Simulation summary

formula & symmetry & system & method & volume [Å³/atom] & lab value \\
\hline
Ta13W3 & Amm2 & - & DFT (r2SCAN) & 17.6 & - \\
hexagonal As$_{4}$Rh$_{6}$Y & No. 187 & - & DFT (r2SCAN) & 15.5 & - \\
Ca2NiRh3 & R-3m & - & DFT (r2SCAN) & 16.9 & - \\
tetragonal AgBi$_{2}$Y & No. 129 & - & vdW-DF-cx & 25.4 & - \\
tetragonal ScSnZr & No. 129 & - & DFT (r2SCAN) & 23.8 & - \\
orthorhombic Ag$_{2}$Au$_{2}$Ba$_{5}$ & No. 64 & - & DFT (r2SCAN) & 37.2 & - \\
tetragonal GeSmTi & No. 139 & - & DFT (r2SCAN) & 22.1 & volume 21.49 Å³/atom (diffraction) \\
tetragonal Cd$_{8}$GaGe$_{2}$P$_{16}$Sn$_{4}$Ta & No. 82 & no spin & r²SCANh & 24.1 & - \\
YCu2 & Imma & - & DFT (r2SCAN) & 17.6 & volume 18.07 Å³/atom (diffraction) \\
spiroffite (Mn$_{2}$O$_{8}$Te$_{3}$) & - & - & DFT (r2SCAN) & 15.7 & volume 15.67 Å³/atom (diffraction) \\
rhombohedral ordered Cd$_{0.8}$Zn$_{0.2}$Se & No. 160 & - & r²SCAN+rVV10 & 27.2 & - \\
trigonal As$_{2}$Bi$_{4}$S$_{3}$ & No. 164 & - & vdW-DF3-opt2 & 26.4 & - \\